MnAg2Sn2 in Imma
functional: GGA-PBE
average volume per atom: 21.2 Å³/atom

Ni4Ag5Sn3 in P3m1, at 6 GPa
functional: GGA-PBEsol
dilatation ΔV/V: -4.080 %

CuFeSe2 in P3m1, (0001) biaxial strain, ε = -1.5%
functional: GGA-PBE
density of electronic states g(E) within roughly 0.2 eV on either side of the Fermi level: 1.010 states/eV per atom
Fermi-surface average of vF: 2.108 10⁵ m/s
spin polarization near EF: -32.58 %
largest on-site spin moment: 3.088 Bohr magnetons
total energy per atom referenced to zero strain: 2.195 meV atom⁻¹
half-trace of the in-plane stress tensor (compression negative): -1.074 GPa

Nb2Co2CuAg in Pmma, +3% [100]/[010] shear strain
functional: GGA-PBEsol
mean nearest-neighbour distance: 2.482 Å
shortest bond length from Ag to its first coordination sphere: 2.490 Å
longest Ag–X distance (X = first-shell neighbor): 2.526 Å

beta-quartz SiO2
functional: r²SCAN
remark: doubtful: it includes the strain energy of another functional's geometry
total energy with respect to the Ima2 structure: -7.66 meV atom⁻¹

W2MoSe9 in P-3m1
functional: SCAN
density of electronic states g(E) within roughly 0.4 eV on either side of the Fermi level: 0.729 states/eV per atom

TaNb2P3 in Immm
functional: WC
theoretical band-gap energy: 0.00 eV

Ti4Cr4CN7 in Amm2
functional: BLYP
remark: doubtful
magnetic moment per atom: 0.57 μB per atom

zinc-blende CdTe in F-43m, +1.6% uniaxial strain along [001]
functional: PW91
average volume per atom: 36.4 Å³/atom
experiment: unstrained CdTe (F-43m): volume 34.01 Å³/atom (diffraction)

Ni6MnO8 in R-3m, (0001) biaxial strain, ε = -0.5%
functional: GGA-PBE
half-trace of the in-plane stress tensor (compression negative): -1.261 GPa

SnSi2O6 in C2
functional: GGA-PBE
static dielectric constant κ: 5.7

zinc-blende AlAs, under biaxial strain of +1% in the (001) plane, other dimensions fixed
functional: GW (G0W0@PBE)
theoretical band-gap energy: 2.06 eV
experiment: unstrained AlAs (zincblende, F-43m): band gap 2.13 eV (300 K)